* Sc$_{3}$ZnMgSbS$_{8}$ (P2$_{1}$/m): G0W0@r2SCAN, with spin-orbit coupling where it matters, at 300 K valence-band density of states mass from G₀W₀ 3.95 m0
* delafossite cuprous ferrite, temperature: 300: r2SCAN+U (remark: without scattering by spins) lattice thermal conductivity along the most conductive direction at 300 K (BTE, r2SCAN+U) 33.46 W m-1 K-1, average κ$_{L}$ at 300 K without isotope scattering (r2SCAN+U, phonon BTE) 22.50 W m-1 K-1, a-axis lattice thermal conductivity κ$_{lat}$ at 300 K (r2SCAN+U, phonon BTE) 16.52 W m-1 K-1, r2SCAN+U phonon thermal conductivity in the b direction at 300 K from the Boltzmann transport equation 16.52 W m-1 K-1, κ$_{ph}$ ∥ c (300 K, BTE, r2SCAN with Hubbard U) 33.46 W m-1 K-1 [observed: thermal conductivity = 6 W/(m K) (304 K)]
* InBiNa$_{2}$Se$_{4}$ (P2/c): r2SCAN net magnetic moment μ 0.00 μB per atom
* In$_{5}$Lu$_{5}$Te$_{8}$Se$_{2}$ (R$\bar{3}$m), gap: HSE06, wavelength: 365, period: 100, width: 30, height: 180: Meep, on r2SCAN with the gap of HSE06 polarization extinction ratio (PER) of the wire grid at 365 nm 64.9 dB, transmission of the wire grid at 365 nm 52 %
* LiCuFeSnS4 (I-4), gap: HSE06: r2SCAN with the gap of HSE06, with independent particles thickness for OD 3 at 193 nm 92 nm, n$_{film}$(193 nm) 2.38, imaginary refractive index k of the film at 193 nm 1.13
* Al$_{3}$BeAs$_{3}$Te (Pmn2$_{1}$), (110) surface plane: r2SCAN E$_{surf}$ 0.59 J/m^2
* Sn$_{3}$Ag$_{3}$Ge$_{2}$As$_{6}$ (I$\bar{4}$3m): r2SCAN, on the structure from HSEsol r2SCAN electronic dielectric constant ε$_{∞}$ 16.01
* L12 SnMg$_{3}$: r2SCAN D$_{calc}$ 3.60 g/cm³, energy relative to competing phases 51 meV atom⁻¹, cohesion energy 2.24 eV per atom, D(E$_{F}$) 0.34 per eV per atom